Simulation summary

- Hg2NBr in P63/mmc: r2SCAN+rVV10 bulk modulus B 62 GPa
- barringerite (Fe2P): DFT-PBE calculated electronic band gap 0.00 eV [observed: band gap 0 eV (metallic, no gap)]
- Ba4O(IO6)(OH) in Amm2: derived from G₀W₀@HSE06 G0W0 correction to the HSE06 band gap 0.87 eV
- MnCoP8 in C2: r2SCAN+rVV10 theoretical density 4.12 g/cm³, energy relative to competing phases 55 meV atom⁻¹, E_coh per atom 4.03 eV atom⁻¹
- BaCrSe3 in P63/mmc: DFT-r2SCAN formation energy -1.31 eV atom⁻¹
- Li3Ba2Sb4 in Ibam: r2SCAN+rVV10 formation energy -0.89 eV atom⁻¹
- GaOF in P41212: DFT-HSE06 calculated electronic band gap 5.07 eV
- Li2O in Fm-3m: HISS calculated electronic band gap at the HISS level 7.54 eV, calculated Eg^dir − Eg (HISS) 0.68 eV [observed: band gap 8.0 eV (single crystal)]
- CaSbO2Cl in P21/m: DFT-r2SCAN total magnetic moment per atom 0.00 μB/atom
- Lu7Ag6F27 in P-6: DFT-HSE06 calculated minimum direct band gap 4.59 eV, theoretical density 7.75 g/cm³, energy relative to competing phases 20 meV atom⁻¹
- NaYSn in P63/mmc: DFT-r2SCAN total magnetic moment per atom 0.00 μB/atom
- hexagonal Na3Bi in P63/mmc: DFT-HSE06 calculated minimum direct band gap 0.22 eV [observed: Na3Bi (P63/mmc): band gap 0.3 eV (film, 2 layers, 5 K, scanning tunnelling spectroscopy)]
- Li2SeBr6 in R-3: r2SCAN+rVV10 total magnetic moment per atom 0.00 μB/atom
- MnFe3B4 in Pm: DFT-PBE theoretical density 6.85 g/cm³, energy relative to competing phases -3 meV atom⁻¹, E_coh per atom 5.86 eV atom⁻¹, D(EF) 0.58 per eV per atom
- MgAgSb in P4/nmm: PET-MAD, harmonic (on a structure that the potential relaxed and DFT didn't) lowest zone-center optical phonon frequency (MLIP, imaginary shown as negative) 19 1/cm, MLIP highest zone-center phonon frequency without the non-analytical correction 240 1/cm, MLIP-predicted frequency of the softest cell-doubling mode (negative for an unstable mode) 11 1/cm, most negative phonon frequency (MLIP, 0 if no imaginary modes) 0 1/cm, highest phonon wavenumber calculated with a machine-learning force field 240 1/cm, mean phonon frequency ⟨ω⟩ (MLIP) 111 1/cm
- Ag2ZnMnO4 in P2/m: DFT-r2SCAN calculated minimum direct band gap 0.89 eV
- SrTiNF3 in Cmc21: r2SCAN+rVV10 total magnetic moment per atom 0.00 μB/atom
- Co2AlSi2 in P-3m1, treated as non-magnetic: DFT-r2SCAN formation energy -0.47 eV atom⁻¹
- Ni2ScRuO6 in R3: r2SCAN+U formation energy -1.89 eV atom⁻¹
- Li2VS2 in P-3m1: r2SCAN+rVV10 total magnetic moment per atom 0.00 μB/atom
- ordered SrSe0.5S0.5 in Fd-3m: r2SCAN+rVV10 theoretical density 4.13 g/cm³, energy relative to competing phases 6 meV atom⁻¹, E_coh per atom 4.85 eV atom⁻¹
- CsMn2SnAs3 in Pmm2: r2SCAN+rVV10 theoretical density 5.20 g/cm³, energy relative to competing phases 109 meV atom⁻¹, E_coh per atom 3.29 eV atom⁻¹, D(EF) 0.18 per eV per atom
- Cs3InCl6 in Fm-3m: DFT-r2SCAN calculated minimum direct band gap 4.56 eV
- Y4NiPt3 in Pmm2, no spin: DFT-r2SCAN bulk modulus B 101 GPa
- K2CuNbSe4 in Fddd: r2SCANh calculated minimum direct band gap 2.31 eV, theoretical density 3.87 g/cm³, energy relative to competing phases 10 meV atom⁻¹
- CaCu5-type ThCo5, transition: Curie: PBE linear response, Monte Carlo Curie temperature from linear response 898 K [observed: Curie temperature 415 K]
- FeF4 in P21/c: DFT-HSE06 redshift of the HSE06 gap Eg upon FM alignment of the moments 1.25 eV, HSE06 band gap in the ferromagnetic state 1.94 eV
- Ni6CuB3 in P63mc: DFT-PBE bulk modulus B 212 GPa
- NaSbS2 in Fdd2: HSE06+D3 calculated electronic band gap 1.51 eV [observed: NaSbS2 (C2/c): optical gap 1.73 eV (at room temperature, by diffuse reflectance, on a powder)]
- AgScSe2 in R-3m: r2SCAN+rVV10 formation energy -1.25 eV atom⁻¹
- MnCrO3 in R3: r2SCAN+U highest magnetic moment on any atom 4.06 Bohr magnetons, net magnetization 0.47 T, min(E_non-FM) − EFM -31 meV per magnetic atom
- CoMn(BO3)2 in R-3: r2SCAN+U theoretical density 4.41 g/cm³, energy relative to competing phases 8 meV atom⁻¹